DFT results

crystal	symmetry	system	method	remark	result	lab value
Br4I2Na2Pt	P-1	-	DD-r²SCANH	-	calculated bandgap 2.53 eV	-
cadmium diphosphide (CdP2)	Pna2_1	(001) plane strained biaxially by -1.2%	PET-OMat-S (machine-learned potential)	-	V/N 23.7 Å3/atom	unstrained CdP2 (Pna21): volume 23.07 Å³/atom (diffraction)
Pt2SrZn2Zr	P-3m1	-	GGA-PBEsol	-	electrical resistivity at 300 K 37.2 μΩ-cm	-
Rh6SbSn	Fm-3m	-	HSE06	-	calculated bandgap 0.00 eV	-
CdNiSi2Y	I-4m2	-	MACE-MPA-0 (machine-learned potential)	-	single-crystal elastic constant C44 56.89 GPa; Poisson's ratio from the Hill-averaged bulk and shear moduli 0.279; speed of sound (longitudinal, polycrystalline) 5.403 km/s; shear sound speed (polycrystalline) 2.993 km/s; Debye temperature from elastic wave velocities 381.4 K	-
MgHf2Ti	P4/mmm	-	MACE-MPA-0 (machine-learned potential)	-	bulk modulus K 92 GPa	-
SSe2	C2	(010) plane strained biaxially by -0.5%	HSE06+D3	-	lowest zone-center optical phonon frequency (negative if imaginary) 86.25 cm⁻¹	-
Al2Ga3P2Sb3	R3m	keeping the Ga3Al2As2Sb3 lattice	GGA-PBEsol	-	lowest zone-center optical phonon frequency (negative if imaginary) 35.95 cm⁻¹	-
Al2AsGaIn2N4	Imm2	-	r²SCAN+D3(BJ)-ATM+SOC	-	calculated bandgap 0.00 eV	-
Hg4Pb3S4Sn	P3m1	-	SCAN+rVV10	-	E_form -0.29 eV atom⁻¹	-
Rb2TaSCl5	I4mm	-	rev-vdW-DF2	-	calculated bandgap 2.11 eV	-
BaPtS6	P-1	-	PBE0-1/3	-	calculated bandgap 3.67 eV	-
C2H6Zn	P2_1/c	P = 2 GPa	HSE06+D3	-	calculated bandgap 5.36 eV	-
MgS3SeZn3	P3m1	-	GGA-PBEsol	without LO-TO splitting	maximum zone-center phonon frequency (no LO-TO splitting) 376 cm⁻¹	-
Hf6IrMn3Ni2	Immm	-	MACE-MPA-0 (machine-learned potential)	-	E_form -0.42 eV atom⁻¹	-
Au2CrO2	P-3m1	-	LDA	doubtful	DOS near EF (about ±0.2 eV) 0.500 states/eV per atom	-
HfSi2Ta	P4/mmm	-	r²SCAN	-	volumetric mass density 10.72 g/cm³; average nearest-neighbour interatomic distance 2.802 Å; unit cell dimension a 4.112 Å; c-axis lattice parameter 3.808 Å; mean Si-site bond distance (CN = 12) 2.837 Å	-
Sr2Sb2O5	C2/m	-	GGA-PBEsol	without LO-TO splitting	maximum zone-center phonon frequency (no LO-TO splitting) 613 cm⁻¹	-
Al5Rh3	P4mm	keeping the Ag3Al5 lattice	r²SCAN	-	average nearest-neighbour interatomic distance 2.633 Å; mean Rh-site bond distance (CN = 12) 2.746 Å	-
Sr4ZnCdAs4	Cm	on the lattice of Ca4ZnCdAs4	GGA-PBEsol	-	average nearest-neighbour interatomic distance 2.708 Å; mean radius of the first coordination shell around the strontium site 3.043 Å	-
K2BaSnI6	R3	+1.6% uniaxial strain along [11-20], other dimensions held	MACE-MPA-0 (machine-learned potential)	-	lowest zone-center optical phonon frequency (negative if imaginary) 27.96 cm⁻¹	-
Mo2PdSe3Te3	R3	-	r²SCAN+rVV10	without LO-TO splitting	maximum zone-center phonon frequency (no LO-TO splitting) 208 cm⁻¹	-
CuHfRuSi2	I-4m2	(001) plane strained biaxially by +1.5%	TM	-	DOS near EF (about ±0.2 eV) 0.647 states/eV per atom; elastic strain energy 4.443 meV per atom; direction-averaged in-plane stress σip (positive for tension) 3.471 GPa	-
eta-AuSn4	Ccce	-	optB86b-vdW	-	DOS near EF (about ±0.2 eV) 0.459 states/eV per atom	-